Calculated properties

Measurements on MgB4 (Pnma) find a volume of 9.04 Å³/atom (diffraction).
Q: What does vdW-DF3-opt2 give for MgB4 (space group Pnma)?
A: The V/N is 8.9 Å³ per atom.

Experimentally, Be2SiO4 (R-3) has a formation enthalpy of -2146 kJ/mol (trigonal, 298 K).
Q: What does vdW-DF-cx give for phenacite (beryllium orthosilicate)?
A: The ΔE_f is -2.87 eV atom⁻¹.

When CuCl (F-43m) is measured, the C44 is 15.7 GPa (cubic ZnS structure).
Task: estimate the HSE result for zinc-blende copper monochloride (space group No. 216).
Answer: elastic stiffness c33 54.3 GPa, elastic stiffness c44 16.9 GPa and elastic stiffness c66 16.9 GPa

Measurements on K2Mn(SO4)2(H2O)2 (phase not stated) find a formation enthalpy of -743.7 kcal/mol (298 K).
Q: What does r2SCAN+rVV10 give for triclinic K₂Mn(SO₄)₂·2H₂O (space group No. 2)?
A: The ΔE_f is -1.68 eV atom⁻¹.

Q: What does LAK give for tetragonal YAg₂ (space group No. 139)?
A: The V/N is 23.0 Å³ per atom.

Q: What does rVV10 give for Pb3BiV3O12 (space group Cc)?
A: The ΔE_f is -2.10 eV atom⁻¹.

Experiment gives V3Si (Pm-3n) a = 4.712 Å.
Q: What does rev-vdW-DF2 give for A15 trivanadium silicide?
A: The a is 4.677 angstrom.

Experimentally, Al2O3 (R-3c) has a formation enthalpy of -1675.7 kJ/mol (α).
Q: What does rev-vdW-DF2 give for α-aluminium oxide (space group No. 167)?
A: The ΔE_f is -3.22 eV atom⁻¹.

In the lab, TaB2 (P6/mmm) shows a = 3.1, c = 3.3 Å (hexagonal).
Q: What does rVV10 give for hexagonal tantalum diboride?
A: The a is 3.103 angstrom and the cell length c is 3.352 angstrom.

Q: What does r2SCAN, corrected for spin-orbit coupling give for β-pyrochlore KOs₂O₆?
A: The ΔE_f is -1.32 eV atom⁻¹.

When HgF (I4/mmm) is measured, a = 3.66, c = 10.9 Å (diffraction).
Q: What does MS2 give for tetragonal dimercury difluoride (space group No. 139)?
A: The a is 3.680 angstrom and the cell length c is 10.923 angstrom.

Q: What does HSEsol give for rhombohedral YFe₃ (space group No. 166)?
A: The ΔE_f is 0.06 eV atom⁻¹.

Task: estimate the r²SCAN result for kamiokite (Fe₂Mo₃O₈).
Answer: magnetization M 0.01 Bohr magnetons per atom

Q: What does optB86b-vdW give for alpha-BaZn₂As₂ (space group No. 62)?
A: The ΔE_f is -0.73 eV atom⁻¹.

In the lab, CrSi (P213) shows a formation enthalpy of -53.3 kJ/mol, or -0.276 eV/atom (298 K, Knudsen effusion mass spectrometry).
Q: What does B3LYP give for CrSi (space group P213)?
A: The ΔE_f is 0.17 eV atom⁻¹.

As measured, SrMoO4 (I41/a) has a formation enthalpy of -1561.1 kJ/mol, or -2.6966 eV/atom (298 K).
Q: What does r2SCANh give for scheelite-type strontium molybdate(VI) (space group No. 88)?
A: The ΔE_f is -2.75 eV atom⁻¹.

Q: What does GGA-PBE give for trippkeite copper(II) metaarsenite?
A: The elastic stiffness c33 is 124 GPa, the elastic stiffness c44 is 6.0 GPa and the elastic stiffness c66 is 8.9 GPa.

Experimentally, SrBi2Nb2O9 (Cmc21) has a band gap of 3.43 eV (powder, UV-visible absorption edge).
Q: What does HSE give for SrBi2Nb2O9 (space group Cmc21)?
A: The theoretical bandgap is 3.77 eV.

Measurements on TbMnO3 (Pnma) find a static permittivity of 18.33 (single crystal, along b, 5 K, infrared reflectivity).
Q: What does r2SCAN, with HSE06's ε∞ give for o-terbium manganite?
A: The static ε_r is 17.3.

When LiIO3 (P63) is measured, the refractive index is 1.86 (single crystal) and the size of the birefringence is 0.15 (α, single crystal, approximate, no - ne).
Q: What does GGA-PBEsol give for hexagonal lithium iodate (geometry: r2SCAN) (remark: on the structure from r²SCAN, of the electrons alone, at long wavelengths)?
A: The index of refraction (n) is 1.92 and the Δn is 0.136.

When NiSO4 (Cmcm) is measured, the formation enthalpy is -213 kcal/mol (298 K, dissociation pressure).
Task: estimate the r2SCAN+rVV10 result for NiSO4 (space group Cmcm).
Answer: ΔE_f -1.46 eV atom⁻¹

Measurements on YCl3 (C2/m) find a volume of 31.05 Å³/atom (diffraction).
Q: What does r2SCAN0 give for monoclinic yttrium trichloride (space group No. 12)?
A: The V/N is 32.1 Å³ per atom.

Task: estimate the optB86b-vdW result for Fe2TiO4 (space group Imma).
Answer: a 5.814 angstrom, lattice constant b 5.990 angstrom and cell length c 8.498 angstrom

Measurements on LaCuOSe (P4/nmm) find a band gap of 2.82 eV (tetragonal, direct).
Task: estimate the CAM-B3LYP result for LaCuOSe (space group P4/nmm) (on the r2SCAN structure).
Answer: theoretical bandgap 5.53 eV